| Formula | Symmetry | Method | Volume [Å³ per atom] | expt. |
|---|---|---|---|---|
| Sr2Mn4GeP3 | C2/m, No. 12 | r2SCAN | 20 | - |
| Fe5SiO8 | R3m, No. 160 | r2SCAN+U | 10 | - |
| LiInGeSe4 | I-4, No. 82 | r2SCAN+rVV10 | 27 | - |
| CaNi4Sn2 | I4/mcm, No. 140 | r2SCAN+rVV10 | 16 | - |
| Ba3BiGaO3 | P63/m | r2SCAN | 25 | - |
| FePd | Pmmm | r2SCAN | 14 | - |
| CoO2 | Pnnm | r2SCAN | 8 | CoO2 (Cm): volume = 10.12 Å³/atom (diffraction) |
| NaNiF4 | C2, No. 5 | r2SCAN+U | 12 | - |
| NaIn2F7 | C2, No. 5 | r2SCAN | 12 | - |
| Ba4Cr2S4I5 | I4/m, No. 87 | r2SCAN+rVV10 | 33 | - |
| NaNiF3 | Cmcm | r2SCAN+U | 11 | volume = 11.26 Å³/atom (293 K, diffraction) |
| Y2H3 | R-3m | PBE | 14 | - |
| Mg2ZnGa | Fm-3m, No. 225 | r2SCAN | 18 | - |
| Ca2BN2Cl | Pnma, No. 62 | PBEsol | 17 | volume = 16.94 Å³/atom (diffraction) |
| ZrICl2 | Amm2, No. 38 | r2SCAN+rVV10 | 32 | - |
| RaOs2O6 | Amm2 | r2SCAN | 14 | - |